According to DFT (PBE), Ca2SbNbO6 (P4/mmm) has a volume of 14.1 Å³ per atom.

At the PET-MAD-S 1.6+D3(BJ) (machine-learned potential) level, HfMoO5 (Pm, #6) (-1.5% strain applied along the [100] axis) shows an energy relative to the unstrained cell of 1.285 meV/atom and a uniaxial stress, positive in tension of -2.059 GPa.

When unstrained FeNi3 (Pm-3m) is measured, the volume is 11.14 Å³/atom (diffraction). At the EAM (force field) level, awaruite (FeNi3) (biaxially strained by +1% in the (001) plane) shows a volume of 10.5 Å³ per atom.

At the AM05+U level, MgMnSe2 (P-4m2) shows a volume of 26.3 Å³ per atom.